crystal & symmetry & system & method & remark & result & measured \\
\hline
ordered Ge₁.₅Si₁.₅N₄ & #5 & -1% strain applied along the [100] axis & PBEsol+D3(BJ) & doubtful & hole conductivity effective mass (directional harmonic mean) 1.361 m0 & - \\
ZnSiO₃ (zinc metasilicate) & #12 & - & MACE-MPA-0 (machine-learned potential) & - & frequency of the lowest Γ-point optical mode (negative values denote imaginary frequencies) 100.8 cm⁻¹ & - \\
AgCu₂Sn & #38 & +1.5% equibiaxial strain in (100) & PW91 & - & density of states N(E) averaged over approximately E_F ± 0.2 eV 0.256 states/eV per atom & - \\
Pb2ZrTiO6 & P4/mmm & - & DFT-PBE & - & lattice constant a 4.099 Å; unit-cell edge length c 8.111 Å; density ρ 7.914 g/cm3; mean nearest-neighbour distance 2.162 Å & - \\
ordered Mg₀.₅Zn₀.₅O & #156 & 10 GPa & PET-OMAD-S (machine-learned potential) & - & cell volume per atom 11.1 Å3/atom & - \\
NaAg₃Li₄S₄ & #215 & - & DFT-PBEsol & - & cell volume per atom 17.8 Å3/atom & - \\
Cs₂PdF₄ & #139 & - & DFT-PBE & - & density of states N(E) averaged over approximately E_F ± 0.2 eV 0.244 states/eV per atom & - \\
cubic boron nitride & - & - & DFT (LDA) & - & cell volume per atom 5.7 Å3/atom & volume = 5.91 Å³/atom (diffraction) \\
B2NAs & P-4m2 & +1% biaxial strain in the (110) plane & DFT-r2SCAN & doubtful: the gap is so narrow that the bands may be crossed or inverted & calculated bandgap energy 0.12 eV & - \\
TaSiCSn & #25 & - & DFT-PBE & - & cell volume per atom 17.2 Å3/atom & - \\
Ge2Bi2Te5 & Cm & - & PET-OMat-S (machine-learned potential) & - & formation energy -0.11 eV atom⁻¹ & Ge2Bi2Te5 (P-3m1): formation enthalpy = -210 kJ/mol (powder, 298 K, EMF of concentration cells) \\
PbSnGeTe₄ & - & 2D sheet & DFT-PBE & - & density of states N(E) averaged over approximately E_F ± 0.2 eV 0.522 states/eV per atom & - \\
t-zirconia & - & - & GW (G₀W₀@PBE) & - & calculated bandgap energy 5.54 eV & band gap = 5.8 eV (tetragonal) \\
alpha-germanium telluride & - & -2.4% (10-10) biaxial strain, out-of-plane dimension fixed & DFT-PBE & - & direction-averaged in-plane stress σ_ip (positive for tension) -2.196 GPa & - \\
LiFeAs (lithium iron arsenide) & #129 & ferromagnetic (110) sheets with alternating magnetization & DFT-PBE & - & cell volume per atom 14.8 Å3/atom & LiFeAs (P4/nmm): volume = 14.94 Å³/atom (100 K, diffraction) \\
LiZn & #166 & - & DFT-PBE & doubtful: it includes the strain energy of another functional's geometry & formation energy -0.10 eV atom⁻¹ & - \\
Cd₂InVO₆ & #12 & -2% strain applied along the [001] axis & DFT-PBEsol & - & cell volume per atom 11.6 Å3/atom & - \\
ordered Sn₀.₅Si₀.₅C & #115 & +1% (100) biaxial strain, out-of-plane dimension fixed & DFT (LDA) & - & strain energy per atom 3.501 meV per atom; direction-averaged in-plane stress σ_ip (positive for tension) 4.504 GPa & - \\
Li₂AgAlN₂ & #31 & 12 GPa & PET-OMat-S (machine-learned potential) & - & cell volume per atom 9.7 Å3/atom & - \\
cristobalite-type BAsO4 & I-4 & - & DFT-PBEsol & - & single-crystal elastic constant C33 105.4 GPa; single-crystal elastic constant C44 48.14 GPa; Poisson's ratio (Voigt–Reuss–Hill average) 0.190; longitudinal wave speed c_L in a polycrystal 5.454 km/s; transverse elastic wave velocity in the polycrystal 3.376 km/s; θ_D from elastic constants 489.4 K & - \\
RuNbO₄ & #65 & +1.2% strain applied along the [010] axis & DFT-PBE & - & density of states N(E) averaged over approximately E_F ± 0.2 eV 0.710 states/eV per atom & - \\
orthorhombic MgSiN2 & Pna21 & +1.6% biaxial strain in the (001) plane, other dimensions held & DFT-PBE & - & electron effective mass 0.33 m0 & - \\
K₂TlInO₂Se₂ & #25 & [100]–[001] shear strain: +2.4% & PET-OMat-S (machine-learned potential) & - & strain energy per atom 0.278 meV per atom; shear stress 0.137 GPa & - \\
Cs₂NaCrF₆ & #225 & - & DFT (LDA) & - & maximum local spin moment 2.391 μ_B & - \\
TiZr₅N₆ & #12 & - & DFT-PBE & - & density ρ 6.916 g/cm3; mean nearest-neighbour distance 2.248 Å; lattice constant a 14.03 Å; lattice parameter b 3.220 Å; unit-cell edge length c 6.422 Å; angle between the a and c axes of the conventional cell 103.2 deg & - \\
gamma-ZrH & P42/mmc & at 3 GPa & DFT-PBE & - & frequency of the lowest Γ-point optical mode (negative values denote imaginary frequencies) 144.7 cm⁻¹ & - \\
Hf₂SnSiO₈ & #35 & - & MACE-MPA-0 (machine-learned potential) & - & shear modulus (VRH average) 106.3 GPa; E_VRH 271.8 GPa; Poisson's ratio (Voigt–Reuss–Hill average) 0.279; longitudinal wave speed c_L in a polycrystal 6.713 km/s; transverse elastic wave velocity in the polycrystal 3.718 km/s; θ_D from elastic constants 548.4 K & - \\
Nb2MoCN2 & P3m1 & - & DFT-r2SCAN & - & density of states N(E) averaged over approximately E_F ± 0.2 eV 0.191 states/eV per atom & - \\
monoclinic silver(II) oxide & - & -0.8% equibiaxial strain in (001) & HSE06@PBE & doubtful: the step to a band edge, which was taken from another method's bands, may not hold here & calculated direct band gap 0.601 eV & - \\
ordered Ge₀.₂₅Si₀.₇₅O₂ & #12 & -1% equibiaxial strain in (100) & DFT-PBE & - & electron effective mass 0.46 m0 & - \\
tetrataenite (NiFe) & - & -1% equibiaxial strain in (001) & DFT-PBE & - & strain along the (001) plane normal 0.976 % & - \\
Ca₂HfZrO₆ & #87 & - & HSE06@PBE & - & calculated direct band gap 5.871 eV & - \\